Simulation summary

- Ba4Hf2ZrTiO12 in I4mm, -1.5% uniaxial strain along [100]: PET-OMAD-S (machine-learned potential) (remark: doubtful) energy relative to the unstrained cell 2.808 meV/atom, uniaxial stress, positive in tension -4.338 GPa
- O3-NaCoO<sub>2</sub>: WC volume 9.4 Å³/atom
- ordered Mg<sub>0.5</sub>Zn<sub>0.5</sub>Te in Cm: PBEsol computed band gap 1.19 eV
- ReNiBi in F-43m: PBEsol density of states within about 0.2 eV of the Fermi level 1.302 states/eV per atom, mean Fermi velocity 2.368 10⁵ m/s, spin polarisation near the Fermi level -48.01 %
- LaLuAl<sub>2</sub>O<sub>6</sub> in I-42m, under biaxial strain of -1.5% in the (001) plane: PBE mean electron mass 0.73 m_e
- wurtzite BeTe in P6<sub>3</sub>mc, (0001) biaxial strain, ε<sub>∥</sub> = -2.25%, ε<sub>⊥</sub> = 0: HSE06@PBE computed smallest direct gap 3.845 eV; vs experiment: unstrained BeTe (F-43m): smallest direct gap 4.2 eV
- MgHgS2 in R3m, -3.6% biaxial strain in the (0001) plane: PET-OMAD-S (machine-learned potential) energy relative to the unstrained cell 18.26 meV/atom, mean in-plane stress, positive in tension -3.400 GPa
- CdSnO<sub>2</sub> in P4mm, under 2 GPa: PBE+D3(BJ) volume 16.0 Å³/atom
- Ba2SnZrO6 in P4/mmm: PBE volume 15.2 Å³/atom
- TiHfCN in R3m: PBE density of states within about 0.2 eV of the Fermi level 0.296 states/eV per atom, mean Fermi velocity 6.686 10⁵ m/s
- AgSbSSe in R3m: PBE computed band gap 0.80 eV
- PbGeF<sub>2</sub>I<sub>2</sub> in R-3m: LDA computed smallest direct gap 1.537 eV
- PbGe in R3m: PBEsol density of states within about 0.2 eV of the Fermi level 0.236 states/eV per atom
- Sr3VO4 in Pm-3m: revPBE net moment 0.00 μB/atom
- NaAgO in R3m: PBE volume 16.0 Å³/atom; vs experiment: NaAgO (I-4m2): volume 17.37 Å³/atom (diffraction)
- ZrI2, sheet: r2SCAN ionization energy 4.32 eV
- Co2SbVO6 in Cmcm: PBE+U energy of formation -1.80 eV/atom
- In<sub>2</sub>Ga<sub>5</sub>As<sub>2</sub>Sb<sub>5</sub> in Cm: r2SCAN computed band gap 0.00 eV
- BiRuFe<sub>2</sub>O<sub>6</sub> in R3: HSE03 computed band gap 0.00 eV
- FeNi in R-3m: PET-OMat-S (machine-learned potential) energy relative to the CsCl type structure -87.57 meV/atom
- CsLaCl<sub>4</sub> in R-3m, under 3 GPa: PBEsol volume 29.5 Å³/atom
- LiCo<sub>3</sub>O<sub>4</sub> in Cmmm, under 20 GPa: LDA (remark: doubtful) volume 7.2 Å³/atom
- NbMoAl6 in Cmmm: r2SCAN energy of formation -0.40 eV/atom
- Ag<sub>3</sub>Al in I4/mmm, using the Hg<sub>3</sub>Al cell parameters: PBEsol density of states within about 0.2 eV of the Fermi level 0.297 states/eV per atom, mean Fermi velocity 8.867 10⁵ m/s
- ordered Ta<sub>0.5</sub>Nb<sub>0.5</sub>C in P-6m2: MACE-MPA-0 (machine-learned potential) volume 11.5 Å³/atom
- ordered HgS<sub>0.5</sub>Se<sub>0.5</sub> in P3m1, under biaxial strain of -1% in the (0001) plane: PBE volume 28.6 Å³/atom
- InAuS<sub>3</sub> in C2/c, under biaxial strain of +1.2% in the (100) plane: PBEsol hole mass (harmonic mean over directions) 1.628 m_e
- Ta2Al3C4 in P63/mmc: LAK (remark: doubtful: it includes the strain energy of another functional's geometry) energy of formation -0.34 eV/atom
- bcc Fe in Im-3m: PBEsol elastic constant C12 175.6 GPa, elastic constant C44 132.1 GPa, largest spin moment on one atom 2.136 μB, Poisson's ratio (Hill average) 0.299, longitudinal speed of sound in a polycrystal 6.562 km/s, transverse speed of sound in a polycrystal 3.515 km/s; vs experiment: C12 141 GPa (α, bcc, single crystal, 298 K), C44 116.4 GPa (bcc, single crystal, 298 K), ordered moment 2.18 μB (for Fe, net of 3d and 4s parts, neutron diffraction), Poisson's ratio 0.29 (α, bcc), longitudinal speed of sound 5.95 km/s (polycrystal, 295 K), transverse speed of sound 3.24 km/s (α, 298 K)
- TaW<sub>2</sub> in Fmmm, under biaxial strain of -1.2% in the (001) plane: EAM (force field) lowest optical phonon at the zone centre (negative if imaginary) 86.47 cm⁻¹
- LaNiSi in I41md: SevenNet-0 (machine-learned potential) energy of formation -0.74 eV/atom
- hieratite (K<sub>2</sub>SiF<sub>6</sub>), uniaxially strained by +3% along [111]: PBE computed smallest direct gap 7.459 eV; vs experiment: unstrained K2SiF6 (Fm-3m): optical gap 9.6 eV (powder, 7.3 K, exciton peak in synchrotron VUV luminescence excitation spectrum)